Calculated properties

crystal; space group; system; measured; theory; remark; average volume per atom [Å3/atom]
monoclinic BaSiSe3; C2/m, #12; -; -; r²SCANh; -; 29
triclinic HgCu2BrCl2I; P1, #1; +1.6% biaxial strain in the (001) plane; -; GFN1-xTB (tight binding); -; 29
rhombohedral BiCaO3; R3, #146; -; -; r²SCAN+D3(BJ)-ATM; -; 15
cubic AuCs2Cl; Fm-3m, #225; -; -; rSCAN; -; 38
rhombohedral IGZO; R3m, #160; +1% biaxial strain in the (0001) plane; -; optPBE-vdW; -; 12
monoclinic NiMg2; C2/m, #12; -; NiMg2 (P6222): volume = 17.25 Å³/atom (diffraction); DFT (PBEsol); -; 16
trigonal In2Cu2Co; P3m1, #156; at 8 GPa; -; HSE12s; doubtful: the run may have ended in a false, metastable or unconverged electronic or spin state; 16
monoclinic FrBr2; C2/m, #12; -; -; DFT (PBEsol); -; 45